DFT results

PdCoB2 [P21/m] was studied in DFT-PBE, where its average volume per atom equals 9.3 Å³/atom. ZrMo2NbN4 [Cmmm] was studied in PET-MAD-S 1.6 (machine-learned potential), where its average volume per atom equals 10.8 Å³/atom. Mo3InSe3 [P63/m] was studied in PET-OMat-S (machine-learned potential), where its average volume per atom equals 23.0 Å³/atom. CdZnSSe [R3m] was studied in RPBE, where its average volume per atom equals 25.6 Å³/atom. HgBa2CuO4 [P4/mmm] was studied in DFT-r2SCAN, where its average volume per atom equals 18.2 Å³/atom. Within DFT-PBEsol, HfMo2Cr [P2/m] is found to have an average volume per atom of 15.4 Å³/atom. L12 ScGa3 [Pm-3m] was studied in DFT-r2SCAN, where its average volume per atom equals 16.9 Å³/atom. In the lab, ScGa3 (Pm-3m) shows a volume of 17.17 Å³/atom (diffraction). Within DFT-PBE, In3GaP3As [Amm2] is found to have an average volume per atom of 26.0 Å³/atom. Within DFT (LDA), cubic CsI is found to have an average volume per atom of 42.8 Å³/atom. Measurements on it find a volume of 47.62 Å³/atom (diffraction). Within PET-OMAD-S (machine-learned potential), Ga2Al2N3As [Pm] (+2% axial strain in the [100] direction) is found to have an average volume per atom of 13.5 Å³/atom. Within DFT-PBE, GaPO4 [P3121] (pressure: 15 GPa) is found to have an average volume per atom of 10.6 Å³/atom. In the lab, GaPO4 (C2221) at ambient pressure shows a volume of 13.89 Å³/atom (diffraction). Fe7Pd [Cmmm] was studied in EAM (force field), where its average volume per atom equals 12.1 Å³/atom.